PET-MAD-S 1.6 (machine-learned potential) gives cubic SrBi3 in Pm-3m, #221 a bulk modulus of 46 GPa. SevenNet-l3i5 (machine-learned potential) gives hexagonal KAs4O6I in P6/mmm, #191 an atomic volume of 20 Å3/atom. In the lab, it shows a volume of 18.45 Å³/atom (diffraction). MACE-MPA-0 (machine-learned potential) predicts that trigonal TaCrAlC in P-3m1, #164 (at 20 GPa) has an atomic volume of 12 Å3/atom. PBE+D3(BJ) gives hexagonal NbSnS2Se2 in P-6m2, #187 a heat of formation of -0.6 eV/atom. PET-MAD-S 1.6 (machine-learned potential) predicts that monoclinic RuCuAl4 in P2_1/m, #11 (+1.5% uniaxial strain along [001]) has an atomic volume of 16 Å3/atom. MACE-MPA-0 (machine-learned potential) gives a two-dimensional structure of GeCrTe3 (+2% biaxial strain in its plane) a total energy per atom referenced to zero strain of 6.641 meV atom⁻¹ and a mean in-plane 2D stress (positive = tensile) of 1.219 N/m. PET-OMat-S (machine-learned potential) predicts that rhombohedral CdMg4S4Te in R3m, #160 has a heat of formation of -1.2 eV/atom. GFN1-xTB (tight binding) predicts that monoclinic GaAl7P8 in Pm, #6 (+2% uniaxial strain along [010], other dimensions held) has a total energy per atom referenced to zero strain of 3.111 meV atom⁻¹ and a σ (uniaxial, tension positive) of 2.221 GPa. SevenNet-l3i5 (machine-learned potential) gives monoclinic Hf2ZrSnO8 in Pm, #6 a bulk modulus of 140 GPa. GLLB-SC gives rhombohedral H2ZrTeO6 in R-3, #148 an electron band mass of 1.19 m_e. PBE gives a two-dimensional structure of WSTe (+1% biaxial strain in its plane) a calculated E_gap of 1.0 eV. LDA gives SiGe3O8 in Immm (-3% biaxial strain in the (001) plane) an electron band mass of 0.35 m_e. r2SCAN+D3(BJ) predicts that orthorhombic Sb2SiO5 in Imm2, #44 (on the lattice of Sb2CO5) has a DOS within ~0.2 eV of E_F of 0.053 states/eV per atom. SCAN predicts that rhombohedral SnHgS2 in R-3m, #166 has a DOS within ~0.2 eV of E_F of 0.312 states/eV per atom and an average v_F of 5.741 10⁵ m/s. PBE predicts that monoclinic Y9Sc2InN12 in C2/m, #12 (+3% uniaxial strain along [001], other dimensions held) (remark: doubtful) has an electron band mass of 0.26 m_e. PBE predicts that trigonal YLuO3 in P3m1, #156 (-3% biaxial strain in the (0001) plane) has a static dielectric constant ε_0 of 20.